Simulation summary

UGe2 (space group Cmmm) by r2SCAN meta-GGA => calculated electronic band gap 0.00 eV [observed: band gap = 0 eV (orthorhombic, a metal, no gap)]
InB3N3Sb (space group Cm) by r2SCAN meta-GGA => calculated electronic band gap 0.00 eV
Er-V compound ErV₂ (space group P6/mmm, #191) by PBEsol+DMFT (remark: 4f levels left out) => calculated electronic band gap 0.00 eV
ilmenite CdTiO3 (space group R-3), at 4 GPa by mBJ => calculated electronic band gap 4.27 eV [observed: CdTiO3 (R-3): band gap = 4.0 eV (film, 151.04 nm, UV-Vis transmission)]
La₂S₂HF (space group P6̄m2, #187) by r²SCAN+SOC => calculated electronic band gap 2.39 eV
ordered Cd₀.₄Hg₀.₄Zn₀.₂Se₀.₆S₀.₄ (space group Cm, #8), +2% isotropic strain within the (100) plane by GW (G₀W₀@r²SCAN) => calculated electronic band gap 0.85 eV
zirconium tungsten germanide ZrWGe (space group P4/nmm, #129) by HSE06 hybrid DFT => calculated electronic band gap 0.00 eV
Mo-Ni compound MoNi₄ (space group I4/m, #87), -2% isotropic strain within the (110) plane by DFT-LDA => calculated electronic band gap 0.00 eV [observed: unstrained MoNi4 (I4/m): band gap = 0 eV (metallic, no gap)]
nickel boride Ni₂B (space group Immm, #71), at a pressure of 4 GPa by r²SCAN-L => calculated electronic band gap 0.00 eV [observed: Ni2B (I4/mcm) at ambient pressure: band gap = 0 eV (metallic, no gap)]
rubidium mercury thallium chloride RbHgTlCl₆ (space group P312, #149) by HSE06 hybrid DFT => calculated electronic band gap 3.35 eV
Fe-Co-Al compound FeCo₃Al₄ (space group P4/mmm, #123) by WC => calculated electronic band gap 0.00 eV
GeBiS (space group C2/m, #12) by HSE06 hybrid DFT => calculated electronic band gap 0.00 eV
aluminum silicide Al₆Si₅ (space group R3̄c, #167), uniaxially strained by +2% along [0001], zero transverse strain by HSE06 hybrid DFT => calculated electronic band gap 0.91 eV
Ga₅NPAs₃ (space group P1, #1), Cm atomic arrangement with 42% mixed pairs by HSE06 hybrid DFT => calculated electronic band gap 0.67 eV
CsTlRuH6 (space group F-43m) by PBEsol+DMFT => calculated electronic band gap 0.00 eV
Ti-Ru-Fe compound Ti₄RuFe₃ (space group I4/mmm, #139) by BLYP => calculated electronic band gap 0.00 eV
ZnCN₂ (space group P6₃/mmc, #194) by DFT (PBEsol) => calculated electronic band gap 1.64 eV [observed: ZnCN2 (I-42d): band gap = 4.32 eV (indirect gap)]
Fe-Ni-Pt compound Fe₄Ni₅Pt (space group Amm2, #38) by HSE06 hybrid DFT => calculated electronic band gap 0.00 eV
C3H12GaN (space group R3m) by HSE06+D3 => calculated electronic band gap 6.87 eV
Sc₅AsBi₄ (space group Immm, #71), in the unit cell of Sc₅SbBi₄ by DFT (PBEsol) => calculated electronic band gap 0.00 eV
rubidium rhenium fluoride Rb₂ReF₆ (space group P3̄m1, #164) by HSE06 hybrid DFT => calculated electronic band gap 4.15 eV
lithium gallium manganese oxide LiGaMn₂O₆ (space group R3, #146), (0001)-layered antiferromagnetic order by r²SCAN0 => calculated electronic band gap 3.76 eV
Zr₄GeCdC₂ (space group P6̄m2, #187) by DFT-LDA => calculated electronic band gap 0.00 eV
AuH₄WNTe₄ (space group I4̄, #82), in the unit cell of AgH₄WNTe₄ by TPSSh => calculated electronic band gap 0.97 eV
ordered Zn₀.₅Cd₀.₅P₄ (space group P1̄, #2), in the unit cell of ZnCdAs₈ by HSE06 hybrid DFT => calculated electronic band gap 1.27 eV
barium bismuth indium oxide BaBi₂In₂O₇ (space group R32, #155) by optB88-vdW => calculated electronic band gap 2.92 eV
Ir₇Ge₂Si₂ (space group P3m1, #156), in the unit cell of Ni₇Ge₂Si₂ by vdW-DF-C09 => calculated electronic band gap 0.00 eV
Mn-Co-Ga compound Mn₃CoGa₄ (space group P4/mmm, #123), -1% isotropic strain within the (110) plane by DFT (PBEsol) => calculated electronic band gap 0.00 eV
Hf-Ir-Cu-Al compound Hf₃IrCu₂Al₃ (space group P6̄2m, #189), at a pressure of 12 GPa by DFT-LDA => calculated electronic band gap 0.00 eV
PbCd4Se5 (space group Imm2), -4.5% uniaxial strain along [001], other dimensions held by DFT (PBEsol) => calculated electronic band gap 1.31 eV
Nb-Ti-Cu compound Nb₂Ti₄Cu₃ (space group P3̄m1, #164) by MS-PBEl => calculated electronic band gap 0.00 eV
Mg-Y-Pd compound MgYPd (space group P6₃/mmc, #194) by HSE06 hybrid DFT => calculated electronic band gap 0.00 eV